First-principles data

With PBE, we obtain for monoclinic In4Sn (C2/m, No. 12) (-0.75% biaxial strain in the (001) plane) a cell parameter a of 5.579 Å, a b of 3.515 Å, a length of lattice vector c of 13.73 Å, a density ρ of 7.129 g/cm3, a mean NN distance of 3.297 Å and a minimum first-shell distance around In of 3.297 Å.
Calculations on stannite copper zinc tin selenide (+3% biaxial strain in the (001) plane) with PBE yield a cell parameter a of 5.937 Å, a length of lattice vector c of 11.08 Å, a density ρ of 5.331 g/cm3, a mean NN distance of 2.483 Å, a minimum first-shell distance around Zn of 2.530 Å and a d_max from Zn to its first coordination shell of 2.530 Å. Experiment gives unstrained Cu2ZnSnSe4 (stannite, I-42m) a density of 5.67 g/cm³ (298 K). Experiment gives unstrained Cu2ZnSnSe4 (I-42m) a = 5.696, c = 11.385 Å.
Calculations on orthorhombic EuFe4Co2Ge6 (Cmcm, No. 63) with PBE+U yield a cell parameter a of 8.123 Å, a b of 17.54 Å and a length of lattice vector c of 5.142 Å.
Calculations on hexagonal ScCo6As4 (P-6m2, No. 187) with PBE yield a cell parameter a of 6.791 Å and a length of lattice vector c of 3.590 Å.
Calculations on tetragonal Ga6P5As (P-4m2, No. 115) with PBEsol yield a cell parameter a of 3.870 Å, a length of lattice vector c of 16.41 Å, a density ρ of 4.379 g/cm3 and a mean NN distance of 2.364 Å.
Calculations on rhombohedral ZnHgSSe (R3m, No. 160) (-0.5% biaxial strain in the (0001) plane) with PBEsol yield a cell parameter a of 4.049 Å, a length of lattice vector c of 20.05 Å, a density ρ of 6.600 g/cm3, a mean NN distance of 2.400 Å, a minimum first-shell distance around Hg of 2.533 Å and a d_max from Hg to its first coordination shell of 2.627 Å.
With PBE, we obtain for triclinic Li2Al2SiGe3O12 (P1, No. 1) a cell parameter a of 5.436 Å, a b of 6.523 Å, a length of lattice vector c of 6.581 Å, a density ρ of 3.892 g/cm3 and a mean NN distance of 1.765 Å.
With LDA, we obtain for cubic TaMnRuAl (F-43m, No. 216) a cell parameter a of 5.988 Å, a density ρ of 11.26 g/cm3, a mean NN distance of 2.593 Å, a minimum first-shell distance around Mn of 2.593 Å and a d_max from Mn to its first coordination shell of 2.593 Å.
With PBEsol, we obtain for monoclinic In2Ga2PAs3 (Pm, No. 6) a cell parameter a of 6.759 Å, a b of 4.085 Å, a length of lattice vector c of 7.119 Å, a density ρ of 5.278 g/cm3, a mean NN distance of 2.466 Å and a β (conventional cell) of 90.09 degrees.
With PBE+D3(BJ), we obtain for monoclinic BiNbBr8 (C2/m, No. 12) a cell parameter a of 12.08 Å, a b of 8.040 Å, a length of lattice vector c of 8.850 Å, a density ρ of 4.860 g/cm3, a mean NN distance of 2.604 Å and a β (conventional cell) of 131.6 degrees.
Calculations on half-Heusler MnPdSb (F-43m, No. 216) (no spin) with PBE yield a cell parameter a of 6.057 Å, a density ρ of 8.464 g/cm3 and a mean NN distance of 2.623 Å. Measurements on MnPdSb (F-43m) find a = 6.285 Å.
With PBE, we obtain for white tin (elemental tin) a cell parameter a of 5.932 Å, a length of lattice vector c of 3.227 Å, a density ρ of 6.944 g/cm3, a mean NN distance of 3.074 Å and a minimum nearest-neighbour distance for Sn of 3.074 Å. Experiment gives it a = 5.832, c = 3.181 Å (white tin, tetragonal) and a density of 7.3 g/cm³ (A5, 298 K).
Calculations on tetragonal CrCuHgZn (P4mm, No. 99) (at 8 GPa) with PBEsol yield a cell parameter a of 2.961 Å, a length of lattice vector c of 6.396 Å, a density ρ of 11.30 g/cm3, a mean NN distance of 2.560 Å and a mean bond length between the Cu site and its 9 nearest neighbours of 2.619 Å.
With PBEsol, we obtain for monoclinic MnCoAs4 (P2/m, No. 10) (+1% biaxial strain in the (001) plane) a cell parameter a of 5.322 Å, a b of 2.896 Å, a length of lattice vector c of 5.934 Å, a density ρ of 7.510 g/cm3, a mean NN distance of 2.360 Å and a minimum first-shell distance around As of 2.359 Å.
Calculations on trigonal TaMoS3Se (P-3m1, No. 164) (+2.4% uniaxial strain along [11-20]) with PBE+D3(BJ) yield a cell parameter a of 3.260 Å, a length of lattice vector c of 24.28 Å, a density ρ of 6.618 g/cm3, a mean NN distance of 2.447 Å, a minimum first-shell distance around S of 2.415 Å and a d_max from S to its first coordination shell of 2.451 Å.
With r²SCAN, we obtain for Ga2AlSb3 (C2221) a cell parameter a of 6.148 Å, a b of 18.45 Å, a length of lattice vector c of 6.149 Å, a density ρ of 5.065 g/cm3 and a mean NN distance of 2.659 Å.
With PBEsol, we obtain for orthorhombic WTiO4 (Cmmm, No. 65) (+3% biaxial strain in the (010) plane) a cell parameter a of 6.830 Å, a b of 6.769 Å, a length of lattice vector c of 2.926 Å, a density ρ of 7.261 g/cm3, a mean NN distance of 1.999 Å and a minimum first-shell distance around O of 1.989 Å.
Calculations on rhombohedral CdHgSTe (R3m, No. 160) with PBEsol yield a cell parameter a of 4.375 Å, a length of lattice vector c of 21.48 Å, a density ρ of 6.615 g/cm3 and a mean NN distance of 2.602 Å.
Calculations on monoclinic Ag2ZnV2F14 (C2/m, No. 12) with PBE+U yield a cell parameter a of 8.830 Å, a b of 6.497 Å, a length of lattice vector c of 9.065 Å and a β (conventional cell) of 90.90 degrees.
With PBE, we obtain for Ba2ZrPbO6 (Fm-3m) a cell parameter a of 8.572 Å, a density ρ of 7.056 g/cm3 and a mean NN distance of 2.293 Å.
With r²SCAN, we obtain for trigonal Cd2HgF6 (P-3m1, No. 164) (+3% biaxial strain in the (0001) plane) a cell parameter a of 3.972 Å, a length of lattice vector c of 9.103 Å, a density ρ of 7.200 g/cm3, a mean NN distance of 2.299 Å, a minimum first-shell distance around Cd of 2.267 Å and a d_max from Cd to its first coordination shell of 2.400 Å.
Calculations on monoclinic Ge3Sn3N8 (Pm, No. 6) (+1% uniaxial strain along [001]) with PBE yield a cell parameter a of 8.483 Å, a b of 3.284 Å, a length of lattice vector c of 8.625 Å, a density ρ of 5.456 g/cm3, a mean NN distance of 1.915 Å and a minimum first-shell distance around N of 1.858 Å.
With PBEsol, we obtain for trigonal In4Al2As3Sb3 (P3m1, No. 156) a cell parameter a of 4.377 Å, a length of lattice vector c of 21.41 Å, a density ρ of 5.157 g/cm3, a mean NN distance of 2.630 Å, a minimum first-shell distance around Sb of 2.662 Å and a d_max from Sb to its first coordination shell of 2.833 Å.
Calculations on tetragonal ZrSi5N8 (I-4, No. 82) (+0.75% biaxial strain in the (001) plane) with LDA yield a cell parameter a of 6.698 Å, a length of lattice vector c of 6.461 Å, a density ρ of 3.938 g/cm3, a mean NN distance of 1.749 Å, a minimum first-shell distance around Si of 1.698 Å and a d_max from Si to its first coordination shell of 1.806 Å.
Calculations on CsSc3Au2Te6 (C2/m) (-1.5% uniaxial strain along [010]) with LDA yield a cell parameter a of 17.31 Å, a b of 4.084 Å, a length of lattice vector c of 10.37 Å, a density ρ of 6.912 g/cm3, a mean NN distance of 2.852 Å and a minimum first-shell distance around Sc of 2.811 Å.
Calculations on Rb2FBr (P4/mbm) (at 2 GPa) with PBE yield a cell parameter a of 7.750 Å, a length of lattice vector c of 3.832 Å, a density ρ of 3.894 g/cm3, a mean NN distance of 2.897 Å, a minimum first-shell distance around F of 2.715 Å and a d_max from F to its first coordination shell of 2.715 Å.
Calculations on orthorhombic ZrTiSi4 (F222, No. 22) (-0.8% uniaxial strain along [010]) with PBE yield a cell parameter a of 4.977 Å, a b of 8.444 Å, a length of lattice vector c of 8.798 Å, a density ρ of 4.517 g/cm3, a mean NN distance of 2.607 Å and a minimum first-shell distance around Ti of 2.639 Å.
With PBE, we obtain for TiTa2Nb2N5 (C2/m) (+0.5% biaxial strain in the (001) plane) a cell parameter a of 9.923 Å, a b of 4.374 Å, a length of lattice vector c of 6.952 Å, a density ρ of 10.35 g/cm3, a mean NN distance of 2.152 Å and a minimum first-shell distance around N of 2.105 Å.
With PBEsol, we obtain for orthorhombic CoCuAl (Imma, No. 74) (at 4 GPa) a cell parameter a of 4.559 Å, a b of 4.669 Å, a length of lattice vector c of 6.712 Å, a density ρ of 6.948 g/cm3, a mean NN distance of 2.440 Å and a minimum first-shell distance around Co of 2.334 Å.
Calculations on rhombohedral MgZnO2 (R-3m, No. 166) (+4.5% uniaxial strain along [0001]) with PBE yield a cell parameter a of 3.015 Å, a length of lattice vector c of 15.48 Å, a density ρ of 4.974 g/cm3, a mean NN distance of 2.153 Å, a minimum first-shell distance around Mg of 2.139 Å and a d_max from Mg to its first coordination shell of 2.139 Å.
With r²SCAN, we obtain for orthorhombic Ta3NbRu4 (Pmmm, No. 47) (at 1.5 GPa) a cell parameter a of 3.048 Å, a b of 6.096 Å, a length of lattice vector c of 6.791 Å, a density ρ of 13.68 g/cm3, a mean NN distance of 2.708 Å and a minimum first-shell distance around Nb of 2.821 Å.
With PBE, we obtain for monoclinic Na2InCrO4 (C2/m, No. 12) (-0.75% biaxial strain in the (001) plane) a cell parameter a of 10.93 Å, a b of 3.128 Å, a length of lattice vector c of 5.507 Å, a density ρ of 4.945 g/cm3, a mean NN distance of 2.154 Å and a minimum first-shell distance around Cr of 2.063 Å.